Task: estimate the PBEsol result for VTl2F4 (I4/mmm, no. 139).
Answer: average volume per atom 16.7 Å³/atom

Task: estimate the r2SCAN result for In3Al2As3Bi2 (R3m, no. 160).
Answer: average volume per atom 29.9 Å³/atom

Task: estimate the HISS result for In2Ga4AsP3Sb2 (C2, no. 5).
Answer: calculated band gap 1.14 eV

Task: estimate the PBEsol result for Zr6AlN (R-3).
Answer: wavenumber of the lowest-lying optical phonon at the Brillouin zone centre (negative if imaginary) 81.05 cm-1, phonon resistivity ρ_ph perpendicular to c at room temperature 90.65 micro-ohm cm, phonon-induced electrical resistivity in the c direction at room temperature 77.78 micro-ohm cm, λ 0.539 and mean free path of electrons at room temperature 2.090 nm

Q: What does r2SCAN give for Hg2STe (P-4m2, no. 115) (+2% biaxial strain in the (001) plane)?
A: The strain along the (001) plane normal is -3.008 %.

Task: estimate the LDA result for MgPdCuGa (F-43m, no. 216).
Answer: enthalpy of formation -0.45 eV per atom

As measured, unstrained Cu2ZnSnSe4 (kesterite) has a band gap of 1.0 eV (direct).
Q: What does r2SCAN give for stannite CZTSe (-2% biaxial strain in the (110) plane)?
A: The calculated band gap is 0.00 eV.

Q: What does mTASK give for SrCaYAgSe4 (P2/m) (+1.6% biaxial strain in the (001) plane, other dimensions held)?
A: The calculated min. direct gap is 2.837 eV.

Task: estimate the r²SCAN+rVV10 result for Ta2TiCN2 (Ama2).
Answer: DOS near E_F (about ±0.4 eV) 0.378 states/eV per atom

Q: What does HSE06 give for RaAuSeF (P4/nmm) (-1.5% biaxial strain in the (110) plane, other dimensions held)?
A: The calculated min. direct gap is 1.127 eV, the strain energy per atom is 3.770 meV per atom and the average in-plane stress (σ_xx + σ_yy)/2 (tensile > 0) is -1.784 GPa.

Q: What does rVV10 give for Sc4Se3SCl4 (Fmm2, no. 42)?
A: The wavenumber of the lowest-lying optical phonon at the Brillouin zone centre (negative if imaginary) is 79.53 cm-1.

Q: What does r2SCAN give for RbMgAgTe2 (I-4m2)?
A: The volumetric mass density is 4.867 g/cc, the average nearest-neighbor distance ⟨d_NN⟩ is 3.062 angstrom, the cell length a is 4.547 angstrom, the lattice constant c is 15.60 angstrom and the average of the 8 shortest interatomic distances from the Rb site is 3.879 angstrom.

Task: estimate the PBEsol result for CuCd2AlS4 (I-4) (remark: doubtful).
Answer: mean high-frequency relative permittivity 6.905 and polarization-averaged long-wavelength refractive index 2.628

Q: What does r²SCAN+rVV10 give for V3Ni2 (I4/mmm, no. 139) (-1% uniaxial strain along [001])?
A: The average volume per atom is 11.8 Å³/atom.

In experiments on unstrained GaS (P63/mmc), the volume is 21.57 Å³/atom (diffraction).
Task: estimate the r²SCAN+D4 result for gallium(II) sulfide (GaS) (R3m, no. 160) (+1.5% biaxial strain in the (0001) plane).
Answer: average volume per atom 21.9 Å³/atom

Q: What does HSE06+D3(BJ) give for Sn3PtS6Se2 (P3m1, no. 156) (-1.2% uniaxial strain along [11-20])?
A: The calculated min. direct gap is 2.183 eV.

Task: estimate the MS0 result for HfRhCuAl (F-43m, no. 216).
Answer: average volume per atom 14.9 Å³/atom

Task: estimate the HSE06 result for LaPt3Cu2 (P6/mmm, no. 191) (on the lattice of LaNi3Cu2).
Answer: DOS near E_F (about ±0.2 eV) 0.365 states/eV per atom

Q: What does r2SCAN give for Mg3Zn2O5 (Immm, no. 71)?
A: The mean phonon thermal conductivity κ_ph at a temperature of 300 K is 13.49 W/m-K and the average lattice thermal conductivity of the isotopically pure crystal at room temperature is 13.76 W/m-K.

Q: What does HSE06 give for Ag3TeF (R3, no. 146)?
A: The calculated min. direct gap is 1.709 eV.

Q: What does PBEsol give for Pd7Zn (Fm-3m, no. 225)?
A: The average volume per atom is 14.4 Å³/atom.

Experiment gives FeTi (CsCl type, Pm-3m) a density of 6.5 g/cm³.
Q: What does r2SCAN give for FeTi (R-3m, no. 166)?
A: The cell length a is 4.157 angstrom, the lattice constant c is 5.090 angstrom, the volumetric mass density is 6.783 g/cc, the average nearest-neighbor distance ⟨d_NN⟩ is 2.545 angstrom and the average bond length from Ti to its 8 closest atoms is 2.545 angstrom.

Q: What does HSE06 give for FeRh3Al2 (P4/mmm, no. 123)?
A: The wavenumber of the lowest-lying optical phonon at the Brillouin zone centre (negative if imaginary) is 116.5 cm-1.

Task: estimate the PET-OMAD-S (machine-learned potential) result for HfGe2TiO8 (Cmm2, no. 35).
Answer: polycrystalline shear modulus in the Voigt-Reuss-Hill approximation 111.8 GPa, Hill Young's modulus E_H 286.4 GPa, polycrystalline Poisson's ratio ν (Hill average) 0.281, longitudinal wave velocity of the polycrystalline aggregate 7.422 km/s, v_t (polycrystal) 4.097 km/s and θ_D from elastic constants 623.1 K

Q: What does PET-MAD-S 1.6+D3(BJ) (machine-learned potential) give for Cd3Hg2Zn3S8 (P3m1) (-3% biaxial strain in the (0001) plane)?
A: The wavenumber of the lowest-lying optical phonon at the Brillouin zone centre (negative if imaginary) is 10.83 cm-1.

Task: estimate the r²SCAN+D3(BJ) result for P2Se (P21/m, no. 11) (+0.75% biaxial strain in the (001) plane).
Answer: average volume per atom 21.3 Å³/atom

Q: What does GW (G0W0 from r²SCAN) give for Be2SnSiAs4 (I-4, no. 82) (+0.8% biaxial strain in the (110) plane)?
A: The calculated min. direct gap is 1.601 eV.

Q: What does PBEsol give for InAl3SbAs3 (P3m1)?
A: The elastic stiffness constant C13 is 32.17 GPa, the elastic stiffness constant C33 is 128.8 GPa, the elastic stiffness constant C44 is 24.92 GPa, the polycrystalline Poisson's ratio ν (Hill average) is 0.284, the Vickers hardness H_V from an empirical formula is 4.735 GPa and the longitudinal wave velocity of the polycrystalline aggregate is 4.861 km/s.

Task: estimate the LDA result for RbKLi2Se2 (P4mm, no. 99) (+1.5% biaxial strain in the (110) plane).
Answer: low-frequency dielectric constant 8.5

Q: What does PBEsol give for BaPdLiGa (R3m, no. 160) (on the lattice of BaPdCuGa)?
A: The calculated band gap is 0.00 eV.

Q: What does PBEsol give for Cs2Sn2Cl5I (Amm2, no. 38) (+2% biaxial strain in the (001) plane)?
A: The calculated min. direct gap is 1.003 eV.

Task: estimate the PBE0 result for Mg2LiGaS4 (I-42m, no. 121).
Answer: calculated min. direct gap 5.068 eV